First-principles data

Task: estimate the HSE06 result for Y4AsSb2Se (Imma) (ordered Imma structure with 62% unlike-atom pairs).
Answer: computed electronic band gap 0.00 eV

Task: estimate the PET-OMat-S (machine-learned potential) result for Si2CN4 (Aea2) (-4.5% (010) biaxial strain).
Answer: energy difference ΔE with respect to the unstrained lattice 31.79 meV per atom and mean in-plane stress σ∥ (positive = tensile) -8.340 GPa

Q: What does PBEsol give for NbNi2 (Fd-3m) (+1.6% biaxial strain in the (001) plane, other dimensions held)?
A: The DOS within ~0.2 eV of EF is 1.718 states/eV per atom, the energy difference ΔE with respect to the unstrained lattice is 9.142 meV per atom and the mean in-plane stress σ∥ (positive = tensile) is 7.552 GPa.

Task: estimate the r2SCAN+D3(BJ) result for CuAgIrBr6 (R3) (+2.4% biaxial strain in the (0001) plane).
Answer: cell volume per atom 25.7 A^3/atom

Q: What does HSE06+D3(BJ) give for C6H9N5Pd (P-1) (pressurized to 2 GPa)?
A: The computed lowest direct bandgap is 4.550 eV.

Task: estimate the r2SCAN+D3(BJ) result for Be2Zn2STe3 (R3m).
Answer: cell volume per atom 22.9 A^3/atom

Task: estimate the PBEsol result for YNbSe4 (C2/c).
Answer: DOS within ~0.4 eV of EF 0.180 states/eV per atom

Q: What does PBEsol give for InAuAs2 (C2/m) (-1.6% (001) biaxial strain)?
A: The computed electronic band gap is 0.00 eV.

Q: What does r2SCAN give for Sn3SSeTe (Cm)?
A: The heat of formation is -0.35 eV atom⁻¹.

Q: What does OFR2 give for Co4PdRu3 (P-6m2) (remark: not the ground state)?
A: The DOS within ~0.2 eV of EF is 0.991 states/eV per atom, the spin polarization near the Fermi level is 5.07 % and the maximum local spin moment is 1.664 μ_B.

Task: estimate the mBEEF result for InTiTe2 (P4/mmm).
Answer: computed electronic band gap 0.00 eV

Q: What does r2SCAN give for wurtzite-derived beryllium silicon nitride (-1.5% (001) biaxial strain)?
A: The cell volume per atom is 8.1 A^3/atom.
As measured, unstrained BeSiN2 (Pna21) has a volume of 8.36 Å³/atom (diffraction).

Q: What does PBEsol give for LaRhSi2 (Cmcm)?
A: The DOS within ~0.2 eV of EF is 0.543 states/eV per atom.

Q: What does HSEsol give for beta-O (R-3m) (+2% biaxial strain in the (0001) plane)?
A: The computed electronic band gap is 4.27 eV.

Task: estimate the PBEsol result for BaCa4Bi2O2 (Pmm2) (remark: doubtful: the gap is so narrow that the bands may be inverted).
Answer: hole conductivity effective mass (directional harmonic mean) 0.159 m₀

Task: estimate the optB88-vdW result for Pd4NiCuSn2 (Pmmm) (+4.5% shear, axes [010] and [001]).
Answer: DOS within ~0.2 eV of EF 0.425 states/eV per atom

Task: estimate the PBEsol result for Cs3Tl2GaO6 (C2/m) (+0.75% (010) biaxial strain) (remark: doubtful).
Answer: hole conductivity effective mass (directional harmonic mean) 1.644 m₀

Q: What does r2SCAN give for titanium monosilicide (TiSi) (Cmmm)?
A: The lattice parameter a is 3.655 angstrom, the lattice parameter b is 4.134 angstrom, the unit-cell edge length c is 3.805 angstrom, the mass per unit volume is 4.388 g/cm³, the average nearest-neighbor distance ⟨dNN⟩ is 2.638 angstrom and the shortest Si–neighbor distance in the first coordination shell is 2.638 angstrom.
As measured, TiSi (Pnma) has a density of 4.21 g/cm³ (X-ray).

Task: estimate the TPSS result for KRuO3 (P21/m).
Answer: total magnetic moment per atom 0.20 μB/atom

Task: estimate the PBEsol result for InSb (P63/mmc) (at 1 GPa).
Answer: DOS within ~0.2 eV of EF 0.517 states/eV per atom and enthalpy relative to the rock-salt phase 27.27 meV per atom

Task: estimate the SevenNet-0 (machine-learned potential) result for Cu4Se (P-421c).
Answer: heat of formation 0.16 eV atom⁻¹

Task: estimate the MACE-MPA-0 (machine-learned potential) result for Ti4AuAsN2 (P-6m2).
Answer: elastic stiffness constant C44 68.79 GPa, VRH Poisson's ratio 0.314, polycrystalline longitudinal elastic wave velocity vl 5.866 km s⁻¹, transverse acoustic velocity vT in polycrystalline form 3.057 km s⁻¹ and Debye temperature ΘD from the average sound velocity 429.9 K

Task: estimate the HSE06+D3(BJ) result for α-arsenic(III) telluride (+4.5% shear, axes [001] and [010]).
Answer: computed lowest direct bandgap 0.766 eV
Measurements on unstrained As2Te3 (C2/m) find a band gap of 1.0 eV (298 K).

Task: estimate the r2SCAN+D3(BJ) result for VPt2S4Te2 (C2/m).
Answer: total magnetic moment per atom 0.16 μB/atom

Q: What does HSE03 give for YScSe (P4/nmm)?
A: The computed electronic band gap is 0.00 eV.

Task: estimate the WC result for MgHgCdS3 (P3m1).
Answer: hole conductivity effective mass (directional harmonic mean) 0.249 m₀

Task: estimate the PBEsol result for rock salt terbium monotelluride (+1% (110) biaxial strain) (remark: doubtful: the cells may be in different spin or electronic states, so their differences needn't come from the stated change).
Answer: total magnetic moment per atom 2.80 μB/atom

Task: estimate the SCAN result for NbWGe2Si2 (C2/m) (at 10 GPa).
Answer: DOS within ~0.2 eV of EF 0.240 states/eV per atom

Q: What does AM05 give for In2Hf3N4 (P-3m1)?
A: The DOS within ~0.2 eV of EF is 0.213 states/eV per atom.

Task: estimate the r2SCAN result for TaCu5 (Cmmm) (in the TaRh5 lattice).
Answer: DOS within ~0.2 eV of EF 0.736 states/eV per atom

Q: What does r2SCAN give for MgZn5O6 (C222) (+0.8% (010) biaxial strain)?
A: The computed lowest direct bandgap is 1.532 eV.

Task: estimate the PBEsol result for Pd7Cd (Fm-3m).
Answer: polycrystalline longitudinal elastic wave velocity vl 4.689 km s⁻¹, transverse acoustic velocity vT in polycrystalline form 2.177 km s⁻¹ and Debye temperature ΘD from the average sound velocity 296.1 K